Computed values

We ran DFT-PBEsol on α-W (biaxially strained by +2% in the (111) plane) and found that its DOS near EF (about ±0.2 eV) is 0.457 states/eV per atom, its average electron speed at the Fermi level is 7.950 10⁵ m/s, its intraband plasma frequency ωp (isotropic average) is 7.573 eV, its in-plane Drude plasma frequency is 7.512 eV, its ωp ∥ c is 7.694 eV and its ρ0λ averaged over transport directions is 8.350 10⁻¹⁶ Ω m². Experimentally, W (Im-3m) has a product of resistivity and mean free path of 10.1 10⁻¹⁶ Ω m² (film, by Fuchs' model, Fuchs-Sondheimer fit of resistivity against thickness). Experimentally, unstrained W (Im-3m) has a plasma energy of 6.2 eV (295 K, Drude fit), a plasma energy of 7 eV (infrared surface-wave interferometry) and a plasma energy of 6.41 eV (Drude fit by eye to infrared optical constants).

When Y4As3P [Pm-3m] is calculated with PET-OMAD-S (machine-learned potential), the vt (polycrystal) is 3.016 km s⁻¹ and the θD from elastic constants is 349.0 K.